## BePbAs2 (space group R3m), -3.6% uniaxial strain along [11-20]
DFT (PBE) results
c lattice constant: 20.43 Å
calculated density: 6.427 g cm⁻³
mean distance to the closest neighbouring atom: 2.417 Å
shortest Be nearest-neighbour distance: 2.316 Å
longest center-to-vertex distance in the Be coordination polyhedron: 2.365 Å
mean lateral strain ε_lat: 0.844 %

## orthorhombic bismuth selenide (Bi2Se3) (space group Pnma, no. 62), at 6 GPa
r2SCAN+rVV10 results
effective mass of electrons: 0.25 m_e
experiment: Bi2Se3 (trigonal, R-3m) at ambient pressure: electron mass = 0.15 m_e (density-of-states)

## orthorhombic ReMoS4 (space group Pmma, no. 51), at 2 GPa
PBE+D3(BJ) results
DOS within ~0.4 eV of EF: 0.404 states/eV per atom

## hexagonal zinc telluride (space group P63mc, no. 186)
DFT (PBEsol) results
remark: doubtful
ε(0): 11.0
experiment: ZnTe (zincblende, F-43m): static permittivity = 10.1 (single crystal)

## simple cubic silicon, -2% isotropic strain within the (111) plane
r2SCAN+D3(BJ) results
DOS within ~0.2 eV of EF: 0.370 states/eV per atom
average vF: 13.91 10⁵ m/s
strain energy: 4.493 meV per atom
average in-plane stress (tensile positive): -1.178 GPa

## trigonal lutetium scandate (LuScO3) (space group P3m1, no. 156)
SevenNet-0 (machine-learned potential) results
lowest zone-center optical phonon frequency (negative if imaginary): 133.7 cm⁻¹

## NaNbO3 (space group Amm2)
DFT (PBEsol) results
calculated density: 4.407 g cm⁻³
mean distance to the closest neighbouring atom: 2.016 Å
unit-cell parameter a: 3.912 Å
b-axis length: 5.595 Å
c lattice constant: 5.644 Å
average distance from the Na site to its 12 nearest neighbors: 2.806 Å
experiment: NaNbO3 (perovskite type): density = 4.556 g/cm³ (X-ray cell volume)

## anatase titanium dioxide
vdW-DF2 results
V/N: 12.2 Å3/atom
experiment: volume = 11.37 Å³/atom (298 K, diffraction)

## hexagonal ordered W0.5Mo0.5S2 (space group P-6m2, no. 187), [11-20] axis strained uniaxially by +1.2%
GW (G0W0@PBE) results
calculated bandgap: 1.13 eV
experiment: unstrained W0.5Mo0.5S2 (alloy, P63/mmc): band gap = 1.4 eV (photoluminescence at ambient conditions)

## orthorhombic Al3As2P (space group Cmc21, no. 36)
SCAN results
hole conductivity effective mass (directional harmonic mean): 0.365 m_e

## trigonal GaInAsBi (space group P3m1, no. 156), using the GaInAsSb cell parameters
DFT-LDA results
remark: without LO-TO splitting
maximum zone-center phonon frequency (no LO-TO splitting): 256 cm⁻¹

## hexagonal ordered Si0.5Ge0.5 (space group P-6m2, no. 187), at 1.5 GPa
GFN1-xTB (tight binding) results
remark: doubtful: the gap is so narrow that the bands may be crossed or inverted
calculated bandgap: 0.09 eV
experiment: Si0.5Ge0.5 (alloy, amorphous): optical gap = 1.45 eV (film, hydrogenated a-Si,Ge:H, about 50 at.% Ge, glow discharge, Tauc plot)

## MgZrN2 (space group Ima2)
PET-MAD-S 1.6 (machine-learned potential) results
formation energy from the elements: -1.09 eV/atom

## orthorhombic Pb2TiSnO6 (space group Pmm2, no. 25)
WC results
calculated bandgap: 1.82 eV

## cubic gallium arsenide, at 3 GPa
PBE+D3(BJ) results
V/N: 22.1 Å3/atom
experiment: GaAs (F-43m) at ambient pressure: volume = 22.59 Å³/atom (diffraction)

## tetragonal CoAgCu2 (space group P4/mmm, no. 123), at 2.5 GPa
DFT (PBE) results
V/N: 13.0 Å3/atom